First-principles data

CHGNet 0.3.0 (machine-learned potential) run on rhombohedral RhCo (R-3m, rhombohedral), (0001) biaxial strain, ε = +1.5% finished: strain energy E_s = 5.944 meV atom⁻¹, mean in-plane normal stress in the tension-positive convention = 4.556 GPa
MACE-MPA-0+D3(BJ) (machine-learned potential) run on rhombohedral MgCdZn2O4 (R3m, rhombohedral), (11-20) biaxial strain, ε = +1.5% finished: volume = 13.3 Å³ per atom
MACE-MPA-0 (machine-learned potential) run on rhombohedral YAlO3 (R32, rhombohedral), pressurized to 6 GPa finished: volume = 11.3 Å³ per atom [experiment: YAlO3 (P63/mmc) at ambient pressure: volume = 12.34 Å³/atom (diffraction)]
r2SCAN meta-GGA run on hexagonal KV3F10 (P63mc, hexagonal) finished: calculated lowest unoccupied minus highest occupied band energy on the Brillouin-zone sampling grid (can exceed the band gap, 0 if smaller than 0.1 eV) = 1.23 eV